Simulation summary

compound	space group	case	observed	theory	remark	net magnetic moment [μB/atom]
Fe2BiCl	-	sheet	-	PBEsol	-	1.27
γ′-Fe₄C	-	spins ferromagnetic	-	LDA	-	1.58
cubic FeIrMn₂	Fm3̄m	+0.5% uniaxial strain along [001]	-	PBEsol	-	1.76
WFeCo2P2	Pmc21	-4.5% biaxial strain in the (001) plane	-	vdW-DF	-	0.47
α-MnS	Fm3̄m	+1.2% biaxial strain in the (001) plane	-	rev-vdW-DF2	not the ground state	2.16
orthorhombic MnFeNiO₄	Imma	-	-	r2SCAN	-	0.14
Ru6Ge2Si	P-6	on the lattice of Pd6Ge2Si	-	SCAN	-	0.38
tetragonal NaMnAs	P4/nmm	-1.2% biaxial strain in the (110) plane	-	PBE	-	0.00
L10 PtFe	P4/mmm	-	net moment = 1.7 μB/atom	optB86b-vdW	not the ground state	0.00
tetragonal CeCo₂SnGe	I4mm	-	-	PBE	-	0.25
tetragonal Sr₂YV₃O₈	P4/mmm	-	-	PBE+U	-	0.43
tetragonal MnFe₆Co	P4/mmm	P4/mmm order with 100% unlike pairs	-	PBE	-	2.05